First-principles data

Cs₂LiGaF₆ (cesium lithium gallium fluoride) (P3̄m1) by r2SCAN meta-GGA => shear modulus G 13 GPa, modulus of elasticity 34 GPa
TiCo₇ intermetallic (Fm3̄m) by r2SCAN meta-GGA => maximum local magnetic moment 2.04 Bohr magnetons, Js 1.36 T, Fermi-level spin polarization magnitude 70 %, min(E_non-FM) − EFM 125 meV per magnetic atom
AlSI (P2₁/m) by r2SCAN meta-GGA => cell volume per atom 32.7 Å³ per atom
Ba₃GaO₅ (barium gallium oxide) (I4/mcm) by r2SCAN meta-GGA => maximum local magnetic moment 0.51 Bohr magnetons, Js 0.08 T, Fermi-level spin polarization magnitude 100 %, min(E_non-FM) − EFM 31 meV per magnetic atom
Ni7(PO4)6 (P-1) by r2SCAN+U+rVV10 => shear modulus G 50 GPa, modulus of elasticity 131 GPa
Nb₄GaC₃ (niobium gallium carbide) (P6₃/mmc) by r2SCAN meta-GGA => shear modulus G 150 GPa, modulus of elasticity 370 GPa
TlCr₃O₈ (thallium chromium oxide) (C2/m) by r2SCAN+U => ΔHf -1.77 eV atom⁻¹
monoclinic double perovskite Sr₂CrSbO₆ (C2/m) by r2SCAN+U => bulk elastic modulus 171 GPa
KCl₅ (potassium chloride) (Cm) by rev-vdW-DF2 => net spin moment 0.00 μ_B/atom
Sc3In (Pm-3m) by r2SCAN meta-GGA => maximum local magnetic moment 0.48 Bohr magnetons, Js 0.24 T, Fermi-level spin polarization magnitude 72 %, min(E_non-FM) − EFM 11 meV per magnetic atom; vs experiment: Sc3In (P63/mmc): ordered moment 0.066 μB (for Sc, magnetisation), saturation moment per atom 0.05 μB
double perovskite NaLa₂TaO₆ by r2SCAN meta-GGA => density ρ 6.91 g/cm3, E_hull (compound itself excluded from the hull) -5 meV/atom, E_coh 6.75 eV atom⁻¹
LiTl₂GaF₆ (lithium thallium gallium fluoride) (Fm3̄m), (331) facet by r2SCAN meta-GGA => surface energy 0.32 J/m^2
CuAl₃As₂Se₂ (P4̄m2) by r2SCAN meta-GGA => cell volume per atom 22.2 Å³ per atom
HfV₃O₉ (hafnium vanadium oxide) (Cc) by PBEsol+DMFT at 600 K, paramagnetic => largest equal-time local moment along one axis in DMFT 1.58 Bohr magnetons, largest long-lived local moment along one axis in paramagnetic DMFT 0.85 Bohr magnetons, DMFT band gap in the paramagnetic phase 0.48 eV
MgTi₅Ga₃ intermetallic (P6₃/mcm) by r2SCAN meta-GGA (remark: the magnetic order is undecided) => maximum local magnetic moment 0.32 Bohr magnetons, Js 0.00 T, Fermi-level spin polarization magnitude 0.00 %, min(E_non-FM) − EFM -1 meV per magnetic atom
MnNi₄Al₃ intermetallic (R3̄m) by r2SCAN meta-GGA (remark: the magnetic order is undecided) => net spin moment 0.00 μ_B/atom
BaMgH4 (Cmcm) by HSE06 hybrid DFT => calculated Eg (direct) 3.60 eV, calculated band gap with SOC 3.28 eV
Ni₃Zn intermetallic (I4/mmm) by r2SCAN meta-GGA => shear modulus G 80 GPa, modulus of elasticity 211 GPa
AgCu₂SbTe₄ (I4̄2m) by r2SCAN+rVV10 => ΔHf -0.05 eV atom⁻¹
In₂Te₂S (Imm2) by HSE06 hybrid DFT => HSE06 bulk modulus 17 GPa, shear modulus (HSE06) 11 GPa, Young's modulus calculated with HSE06 28 GPa
NaCaP (F-43m) by diffusion Monte Carlo on cohesion (with LDA's fixed nodes, against r2SCAN) => diffusion Monte Carlo correction to the cohesive energy -0.14 eV atom⁻¹
Sc5Bi4Se (R-3m) by r2SCAN meta-GGA => bulk elastic modulus 67 GPa
brownmillerite Sr₂In₂O₅ (Ima2) by HSE06 hybrid DFT => net spin moment 0.00 μ_B/atom
ZnPtSeO₆ (P3̄1c) by r2SCAN+rVV10 => density ρ 7.73 g/cm3, E_coh 3.96 eV atom⁻¹
Ti₈C₃N₄ (C2/m) by a learned potential, quasi-harmonic to first order, on a structure that the potential relaxed and DFT didn't => average linear thermal expansion coefficient at 300 K (machine-learning potential) 5.8 ppm/°C, linear thermal expansivity α averaged over 300–1000 K with a machine-learned force field 7.3 ppm/°C, average Grüneisen parameter at 300 K from a machine-learning potential 1.54, thermal pressure coefficient at 300 K from a machine-learning potential 4.37 MPa/K
CuGaGeS₄ (I4̄) by r2SCAN meta-GGA => shear modulus G 34 GPa, modulus of elasticity 83 GPa
Co₃Ga₂Sn₂ intermetallic (Immm) by PBEsol+DMFT at 600 K with a fixed double counting, paramagnetic => paramagnetic DMFT band gap 0.0 eV, effective mass enhancement from dynamical mean-field theory 1.56, coefficient of the T-linear electronic heat capacity per formula unit in DMFT 22.3 mJ/(mol K²), DMFT local moment μ_loc (instantaneous) 1.375 Bohr magnetons, DMFT persistent local moment 0.29 Bohr magnetons
SrReO4 (I41/a) by r2SCAN meta-GGA => bulk elastic modulus 73 GPa
Hf₂ZrN₄ (hafnium zirconium nitride) (I4̄2d) by r2SCAN meta-GGA => density ρ 10.98 g/cm3, E_hull (compound itself excluded from the hull) 83 meV/atom, E_coh 7.14 eV atom⁻¹
InGaAsP(011̄5) surface (R3m) by r2SCAN meta-GGA => surface energy 0.78 J/m^2
diamond cubic Si (Fd-3m) by r2SCAN meta-GGA => calculated energy gap 0.77 eV; vs experiment: band gap 1.1 eV (diamond cubic)
HfZrSb (hafnium zirconium antimonide) (I4/mmm) by r2SCAN meta-GGA => ΔHf -0.65 eV atom⁻¹